Computed values

Task: estimate the r2SCAN result for orthorhombic La2CoPtGe4 (Amm2, #38).
Answer: incompressibility 96 GPa

Q: What does r2SCAN give for monoclinic CuSnF6 (C2/c, #15)?
A: The incompressibility is 41 GPa.

Q: What does r2SCAN+rVV10 give for tetragonal Ca3BiP (P4/mbm, #127)?
A: The incompressibility is 42 GPa.

Q: What does r2SCAN give for cubic MgMnNi4 (F-43m, #216)?
A: The incompressibility is 151 GPa.

Task: estimate the r2SCAN result for MgScAlO4 (Imma).
Answer: incompressibility 187 GPa
In the lab, MgScAlO4 (rhombohedral YbFe2O4-type layered, R-3m) shows a bulk modulus of 143 GPa (300 K, high-pressure synchrotron powder XRD).

Q: What does r2SCAN give for hexagonal HoPdSn (P-62m, #189)?
A: The incompressibility is 106 GPa.

Q: What does r2SCAN give for triclinic TmWO4Br (P-1, #2)?
A: The incompressibility is 64 GPa.

Task: estimate the r2SCAN result for orthorhombic SrIrO3 (Cmcm, #63).
Answer: incompressibility 173 GPa
When SrIrO3 (Pnma) is measured, the bulk modulus is 187.1 GPa.